Computed values

cubic CsKTeCl6 (space group F-43m, No. 216), -2% [110] uniaxial strain by GGA-PBE -> crystallographic density Dx 2.915 g/cm3, mean distance to the closest neighbouring atom 2.805 Å, shortest Cl–neighbor distance in the first coordination shell 2.559 Å, maximum first-shell Cl–neighbour separation r_max 2.565 Å, average Poisson strain 0.551 %
tetragonal CrNbS2O10 (space group P4, No. 75), +1% [100] uniaxial strain by SevenNet-0 (machine-learned potential) (remark: doubtful: the cells may differ in a second way, such as a distortion that only some of them made, so their differences needn't come from the stated change) -> energy relative to the unstrained structure 2.698 meV/atom, axial stress under uniaxial loading (tensile positive) 0.366 GPa
Sr2ZrVO6 (space group P4/mmm), +4.5% biaxial strain in the (001) plane, other dimensions held by WC -> magnetic moment 0.10 Bohr magnetons per atom
LiCuB2Si2 (space group P-3m1), at 3 GPa by vdW-DF-C09 -> density of electronic states g(E) within roughly 0.2 eV on either side of the Fermi level 0.153 states/eV per atom
rhombohedral La2Mg17 (space group R-3m, No. 166) by r2SCAN meta-GGA -> computed band gap 0.00 eV
cubic PtSi (platinum monosilicide) (space group Pm-3m, No. 221) by SevenNet-0 (machine-learned potential) -> mean atomic volume 14.7 Å3/atom [lab value: PtSi (Pnma): volume 14.79 Å³/atom (diffraction)]
tetragonal Ga2AsSb (space group P-4m2, No. 115), under an applied pressure of 1 GPa by PET-OMAD-S (machine-learned potential) -> mean atomic volume 20.4 Å3/atom
Ta2MoC3 (space group I4/mmm), -3% uniaxial strain along [100], other dimensions held by PET-OMat-S (machine-learned potential) -> energy relative to the unstrained structure 18.96 meV/atom, axial stress under uniaxial loading (tensile positive) -19.20 GPa
hexagonal LiTlIn2C2 (space group P-6m2, No. 187) by PET-MAD-S 1.6 (machine-learned potential) -> mean atomic volume 18.4 Å3/atom
orthorhombic SnO (tin(II) oxide) (space group Cmc21, No. 36), under an applied pressure of 1 GPa by SCAN -> hole effective mass (harmonic mean over directions) 0.881 m_0
Ge3S5Te, sheet, on the lattice of Hf3S5Te by PBE+SOC -> density of electronic states g(E) within roughly 0.2 eV on either side of the Fermi level 0.239 states/eV per atom
BaCaH4 (space group Pmn21) by HSE06@PBE -> computed band gap 3.48 eV